DFT results

Calculations on SrSn2Cl6 (space group Amm2) with r2SCAN+rVV10 yield a volume of 26.3 Å3/atom.

Calculations on RbGd₂CuSe₄ (space group Cmcm, orthorhombic) with PBE yield a volume of 27.4 Å3/atom. Experimentally, it has a volume of 26.63 Å³/atom (diffraction).